Computed values

At the hybrid DFT (HSE06) level, 3R-MoTe$_2$ [R3m, #160] shows a theoretical minimum direct energy gap of 1.457 eV. Experiment gives MoTe2 (P63/mmc) a smallest direct gap of 1.03 eV (room-temperature photoluminescence). According to DFT (PBEsol), a sheet of PtSe$_2$ has an ionization potential (IP) of 5.7 eV. According to PET-MAD-S 1.6 (machine-learned potential), YGaAlN3 [Cc] has an energy relative to the Cm ordering with 57% unlike pairs of -2.038 meV/atom. According to PET-OMAD-S (machine-learned potential), ordered Cd$_{0.4}$Mg$_{0.6}$S$_{0.6}$Se$_{0.4}$ [R3m, #160] has a bulk modulus B$_0$ of 53 GPa. According to DFT (PBEsol), inverse perovskite Sc$_3$InN has an average DOS within approximately ±0.2 eV of the Fermi level of 0.460 states/eV per atom. At the DFT (PBEsol) level, MgGeN$_2$ [R$\bar{3}$m, #166] (using the MgSnN$_2$ cell parameters) shows a bulk modulus B$_0$ of 83 GPa. According to PBE+U, GdNiP [P6$_3$/mmc, #194] has a volume of 17 A^3/atom. At the TPSS level, PbSnSeTe [R3m, #160] (under biaxial strain of -3.6% in the (0001) plane, other dimensions fixed) shows a strain energy E$_s$ of 28.29 meV/atom and a ⟨σ$_∥$⟩ (tension positive) of -4.259 GPa. At the DFT (PBE) level, beta-Ge$_3$N$_4$ [P6$_3$/m, #176] shows a theoretical energy gap of 1.8 eV. According to DFT (r2SCAN), MgLaAlO4 [I4mm] has an electron effective mass m* of 0.38 m₀. At the DFT (r2SCAN) level, a sheet of HfSnSSe$_3$ shows an electron work function of 6.1 eV. According to DFT (PBEsol), InGaAlAs3 [Imm2] has a directionally averaged hole effective mass (harmonic mean) of 0.092 m₀. According to rigid-ion Morse (force field), Sr$_3$TiO$_5$ [I4/mcm, #140] has a single-crystal elastic constant C44 of 43.75 GPa, a Poisson's ratio (Hill) of 0.258, a speed of sound (longitudinal, polycrystalline) of 4.875 km s⁻¹, a polycrystalline transverse sound velocity of 2.784 km s⁻¹ and a θ$_D$ from elastic constants of 367.8 K. At the RPBE level, GaVC2 [P6_3mc] (remark: doubtful: it includes the strain energy of another functional's geometry) shows a formation enthalpy of 0.4 eV atom⁻¹. At the DFT (PBE) level, LaAlO$_3$ [Pm$\bar{3}$m, #221] (using the LaMnO$_3$ cell parameters) shows a mean NN distance of 2.118 Å and an average Al-site bond length (6 nearest neighbors) of 1.956 Å. At the PW91 level, tetragonal perovskite BaTiO$_3$ (-0.5% isotropic strain within the (001) plane) shows a volume of 13 A^3/atom. In experiments on unstrained BaTiO3 (P4mm), the volume is 12.86 Å³/atom (diffraction). At the DFT (r2SCAN) level, GeSnO4 [P312] shows an electron effective mass m* of 0.46 m₀. According to PET-MAD-S 1.6 (machine-learned potential), YNbO$_4$ [P$\bar{4}$m2, #115] (external pressure of 6 GPa) has a volume of 11 A^3/atom. In the lab, YNbO4 (C2/c) at ambient pressure shows a volume of 12.36 Å³/atom (diffraction). At the rVV10 level, MgGe$_2$PbO$_5$ [P3m1, #156] (external pressure of 1 GPa) shows a volume of 15 A^3/atom. According to MACE-MPA-0 (machine-learned potential), TiGe [P63/mmc] has a volume of 22 A^3/atom. At the AM05 level, MgLa2SiO6 [P4/mmm] shows a volume of 11 A^3/atom. At the HSE06@PBE level, Ga$_5$AlP$_5$As [Cm, #8] (external pressure of 1 GPa) shows a theoretical minimum direct energy gap of 1.622 eV. According to DFT (PBEsol), AlN [Fm$\bar{3}$m, #225] (+1% isotropic strain within the (111) plane) has a theoretical minimum direct energy gap of 5.282 eV. Experiment gives AlN (F-43m) a smallest direct gap of 5.93 eV (film, spectroscopic ellipsometry). According to MACE-MPA-0 (machine-learned potential), Nb$_2$W$_5$ [C2/m, #12] (under uniaxial strain of -1% in the [100] direction) has a volume of 17 A^3/atom. According to PET-OMat-S+D3(BJ) (machine-learned potential), In$_2$S$_3$ [R$\bar{3}$m, #166] (-0.75% isotropic strain within the (0001) plane) has a lowest zone-center optical phonon frequency (negative if imaginary) of -66.18 cm^-1. At the DFT (PBEsol) level, FeB-type TiSi [Pnma, #62] shows a volume of 15 A^3/atom. According to DFT (PBEsol), Ti2Co2GeSi [P-6] (+3% uniaxial strain along [0001]) has an average DOS within approximately ±0.4 eV of the Fermi level of 0.734 states/eV per atom, a strain energy E$_s$ of 6.739 meV/atom and a uniaxial stress (tension positive) of 5.952 GPa. According to DFT (PBEsol), La$_2$ScAlO$_6$ [P4/mmm, #123] has an electron effective mass m* of 0.55 m₀. At the SCAN level, Al2PAs [R3m] (at 1.5 GPa) shows a theoretical minimum direct energy gap of 2.592 eV. At the DFT (PBEsol) level, LiBiO$_3$ [R$\bar{3}$, #148] (remark: doubtful: it includes the strain energy of another functional's geometry) shows a formation enthalpy of -1.2 eV atom⁻¹. According to DFT (PBEsol), CdCoO$_2$ [R$\bar{3}$m, #166] (-2.4% isotropic strain within the (11$\bar{2}$0) plane) has a volume of 11 A^3/atom. At the DFT (PBE) level, Ti$_4$Cu$_5$Ni [P4/mmm, #123] (using the Ti$_4$Co$_5$Ni cell parameters) (remark: doubtful) shows an average DOS within approximately ±0.2 eV of the Fermi level of 0.895 states/eV per atom and a maximum atom-resolved spin moment of 0.533 μ_B.